Computed values

Rh5Zn in #65 / DFT-HSE06 / volume per atom: 13.6 Å³/atom
zinc-blende AlSb, +1.5% biaxial strain in the (110) plane / PET-OMAD-S (machine-learned potential) / volume per atom: 29.8 Å³/atom [experiment: unstrained AlSb (F-43m): volume 28.86 Å³/atom (diffraction)]
scheelite-type ScVO4 in #88 / DFT (LDA) / volume per atom: 9.9 Å³/atom [experiment: ScVO4 (I41/amd): volume 11.79 Å³/atom (296 K, diffraction)]
TaTiCN in #44 / DFT-PBEsol / volume per atom: 10.5 Å³/atom
MgHg2ZnSe4 in #160 / PET-OMAD-S (machine-learned potential) / volume per atom: 26.4 Å³/atom
Sr2RuGa in #160 / r2SCAN+rVV10 / volume per atom: 32.5 Å³/atom
ZrHf2O6 in #8 / DFT-PBEsol / volume per atom: 12.9 Å³/atom
Ca2BiI in #166 / DFT-HSE06 / volume per atom: 36.2 Å³/atom
ZrCoNiZn in #216 / MS-B86bl / volume per atom: 13.7 Å³/atom
stannite Cu2CdGeS4 / DFT-HSE06 / volume per atom: 20.1 Å³/atom [experiment: Cu2CdGeS4 (Pmn21): volume 19.85 Å³/atom (diffraction)]
CaMgTe2 in #166 / PET-OMAD-S (machine-learned potential) / volume per atom: 28.3 Å³/atom
BaNi3 in #166, +2% uniaxial strain along [0001] / r2SCAN+rVV10 / volume per atom: 19.2 Å³/atom
MgZn in Cmmm / DFT-PBEsol / volume per atom: 17.3 Å³/atom
GaAl4N3As2 in #160 / DFT-PBEsol / volume per atom: 14.5 Å³/atom
Sr2TaNbF14 in #6, +1.5% biaxial strain in the (001) plane / PET-OMAD-S+D3(BJ) (machine-learned potential) / volume per atom: 13.0 Å³/atom
BaCaF2 in #166 / PET-MAD-S 1.6 (machine-learned potential) / volume per atom: 26.6 Å³/atom
Ga2SnTe in #122 / TM / volume per atom: 29.3 Å³/atom
AlB3P2As2 in #156, -1% biaxial strain in the (0001) plane / GFN1-xTB (tight binding) / volume per atom: 14.2 Å³/atom
Cd3Mn2SeTe4 in #119 / r2SCAN+rVV10 (remark: not the ground state) / volume per atom: 32.0 Å³/atom
NbV2C in #63 / SevenNet-l3i5 (machine-learned potential) / volume per atom: 11.7 Å³/atom
Sr5SeS3Te in #8 / PET-MAD-S 1.6 (machine-learned potential) / volume per atom: 30.1 Å³/atom
Y6CN2O3 in #12 / DFT-r2SCAN / volume per atom: 14.5 Å³/atom
LaZnPO in #166, -4.5% uniaxial strain along [11-20] / HSE03 / volume per atom: 18.1 Å³/atom
Mg2SeTe in #160 / HSE12 / volume per atom: 29.6 Å³/atom
GeBiTe3 in R-3, +4.5% uniaxial strain along [1-100] / DFT (LDA) / volume per atom: 32.2 Å³/atom
CdGaSbSe in #160 / DFT-HSE06 / volume per atom: 29.0 Å³/atom
Ti3TaGa2C2 in #156 / BLYP / volume per atom: 14.5 Å³/atom
CoPtGe2Si2 in #166 / DFT-HSE06 / volume per atom: 15.1 Å³/atom
WMo7 in #65 / DFT-PBEsol / volume per atom: 15.4 Å³/atom
HfCuAg3Zn in #160 / DFT-HSE06 / volume per atom: 17.2 Å³/atom
NaAgF4 in #140 / DFT-PBEsol / volume per atom: 13.5 Å³/atom [experiment: volume 13.50 Å³/atom (diffraction)]
IrPt3Rh4 in #166 / r2SCAN+SOC / volume per atom: 14.4 Å³/atom